Compound	Space group	System	Method	Result	observed
3R-MoSSe	-	-	PBE+D3(BJ)	calculated smallest direct gap 1.667 eV	-
In2NiO4	I4/mmm	-	r2SCAN	average volume per atom 11 A^3/atom	-
CaZn2P2	P-3m1	-	GW (G0W0 from PBEsol)	calculated smallest direct gap 1.757 eV	-
V2CaBa2O8	R-3m	-	PBE+U	a-axis lattice constant 5.813 Å; c-axis length 20.84 Å	-
Ga	Cmce	-	r2SCAN	average volume per atom 19 A^3/atom	volume = 19.59 Å³/atom (diffraction)
Mo5W	P4/mmm	-2.4% strain applied along the [001] axis	LDA	average volume per atom 15 A^3/atom	-
MoSeTe	P-3m1	-	PBE+D3(BJ)	harmonic average of the effective mass of holes over crystal directions 1.113 m_0	-
FeTe	-	sheet	HSE06	maximum site-projected spin moment 2.943 μ_B	-